CuAsS in P-3m1, -2.4% biaxial strain in the (10-10) plane
functional: MACE-MPA-0 (machine-learned potential)
average volume per atom: 19 A^3/atom
experiment: unstrained CuAsS (Pnma): volume 19.35 Å³/atom (298 K, diffraction)